Computed values

scandium monosulfide (R$\bar{3}$m, no. 166), selenium dopant on a sulfur site, 1-in-16 doping, with +3% equibiaxial strain parallel to (111) by DFT (PBE) → density of states within about 0.4 eV of the Fermi level 0.575 states/eV per atom
MnCu2 (P-3m1) by DFT-LDA → lattice constant a 2.430 Å, lattice constant c 6.214 Å, density 9.509 g/cm³, mean distance to the nearest neighbour 2.430 Å, shortest distance between two atoms 2.430 Å
NbWMo$_2$Se$_8$ (P$\bar{6}$m2, no. 187) by GFN1-xTB (tight binding) (remark: doubtful: it relaxed to a cell whose proportions differ from the given one's by over 8%) → density of states within about 0.4 eV of the Fermi level 0.338 states/eV per atom
Ru$_2$ZnSi(110) surface (P4/mmm, no. 123), 4.1 Å slab by DFT (PBE) → density of states within about 0.2 eV of the Fermi level 1.339 states/eV per atom
LiAg (P3m1, no. 156), neutral lithium vacancy (site 1 of 2), Ag-rich case, periodic cell with 36 atoms by BLYP (remark: doubtful: it includes the strain energy of another functional's geometry) → defect formation energy 0.39 eV
CZTS (I$\bar{4}$, no. 82), vanadium dopant on a tin site, 1 out of 4 by DFT (PBE) → substitution energy -0.81 eV
ordered Al$_{0.2}$Sc$_{0.8}$N (I4/m, no. 87), sulfur dopant on a nitrogen site (next to 2 Al and 4 Sc), 1 out of 15 by DFT (r2SCAN) (remark: doubtful) → net spin moment of the cell 0.399 μB, largest spin moment on one atom 0.016 μB
Al$_3$As$_2$Sb (Imm2, no. 44) by hybrid DFT (HSE06) → theoretical smallest direct gap 1.788 eV
CuHfZr (C2/m, no. 12) by DFT (PBEsol) → density 9.987 g/cm³, mean distance to the nearest neighbour 2.624 Å, lattice constant a 10.35 Å, lattice constant b 3.197 Å, lattice constant c 8.015 Å, β of the conventional cell 123.3 °
WCrAl$_{10}$ (P312, no. 149), germanium dopant on an aluminum site (site 2 of 5), 1 out of 30 by DFT (r2SCAN) → substitution energy 1.01 eV
Hf3Zr2N5 (R-3m), O substituting for N (site 1 of 3), 20% O by DFT (PBE) → lattice constant a 3.221 Å, lattice constant c 39.87 Å, mean distance from the doped site to its 6 nearest neighbours 2.337 Å, change in volume per atom 0.203 %
NaInSe$_2$ (R$\bar{3}$m, no. 166), neutral copper interstitial defect, 28-atom simulation cell, with respect to the elemental phases by PW91 (remark: doubtful: it includes the strain energy of another functional's geometry) → defect formation energy 1.19 eV
GeSiCSn (P3m1), Sb substituting for Sn, 1 in 9 by DFT (PBE) → density of states within about 0.4 eV of the Fermi level 0.137 states/eV per atom
delafossite copper indium oxide (R$\bar{3}$m, no. 166) by SevenNet-0 (machine-learned potential) → energy of formation -1.18 eV per atom
ZrTi4N5 (I4/m), (001) surface, 8.6 Å film by DFT (PBEsol) → mean distance to the nearest neighbour 2.034 Å, distance between the film's outermost nuclei 6.574 Å, shortest distance between two atoms 1.965 Å
LiSi2N3 (Cmc21) by HSE06@PBE → theoretical smallest direct gap 6.995 eV
GeBiSbTe4 (R3m) by LAK (remark: doubtful: it includes the strain energy of another functional's geometry) → energy of formation -0.02 eV per atom
ZrGeTe(100) surface (P4/nmm, no. 129), 9.6 Å slab by DFT (PBEsol) → work function 4.31 eV
HfGeSi2N4O2 (P1) by DFT (PBE) → hole mass (harmonic mean over directions) 2.138 m_e
Li2RhGa (F-43m) by MACE-MPA-0 (machine-learned potential) → energy of formation -0.49 eV per atom
HfSnTe2S2 (P2/m) by DFT-LDA (remark: doubtful: it includes the strain energy of another functional's geometry) → energy of mixing from HfSnS4 and HfSnTe4 in the P2/m structure -19.08 meV/atom
zirconia (P4$_2$/nmc, no. 137) by GW (G0W0 from PBE) → theoretical band gap 5.54 eV [measured: band gap = 5.8 eV (tetragonal)]
ordered Sr$_{0.5}$Ca$_{0.5}$Au$_2$O$_4$ (I$\bar{4}$, no. 82), neutral oxygen vacancy (site 1 of 2), calculated in a cell of 28 atoms by DFT (PBEsol) → theoretical widest gap near the Fermi level 1.154 eV, theoretical gap between filled and empty levels 1.154 eV
ordered LiTa$_{0.5}$Nb$_{0.5}$O$_3$ (R3, no. 146), zirconium dopant on a tantalum site, 1 out of 4 by WC (remark: doubtful: it includes the strain energy of another functional's geometry) → substitution energy 1.61 eV
zinc blende cadmium oxide(110) surface, 10.9 Å slab by hybrid DFT (HSE06) → electron affinity 5.10 eV
cubic SrF2 (Fm-3m), (111) surface, 10.1 Å film by DFT (PBEsol) (remark: doubtful: it includes the strain energy of another functional's geometry) → surface energy 0.41 J/m² [measured: surface energy = 0.43 J/m² (single crystal, (111) face, cleavage)]
ordered Zr$_{0.25}$Ti$_{0.75}$Si$_2$ (Amm2, no. 38), germanium dopant on a silicon site (next to 4 Si and 4 Ti), 1 out of 24 by DFT (PBEsol) → substitution energy 0.31 eV
InGaO$_3$ (Cm, no. 8) by DFT (PBEsol) → mean distance from Ga to its 4 nearest neighbours 1.939 Å
rhombohedral germanium selenide by DFT (PBEsol) → volume 22.4 Å³ per atom [measured: GeSe (Pnma): volume = 22.57 Å³/atom (diffraction)]
YVSi$_2$(110) surface (Pmc2$_1$, no. 26), 9.2 Å slab by PET-OMat-S (machine-learned potential) → surface energy 1.00 J/m²
face-centered cubic lithium(110) surface, 7.6 Å slab by DFT (PBEsol) → theoretical band gap 0.00 eV [measured: bulk Li (phase not stated): band gap = 0 eV (a metal, no gap)]
fluorite-type cobalt disilicide by DFT (PBEsol) → lattice constant a 5.327 Å, density 5.058 g/cm³, mean distance to the nearest neighbour 2.307 Å, shortest distance between two atoms 2.307 Å [measured: a = 5.364 Å (cubic), density = 4.95 g/cm³ (cubic)]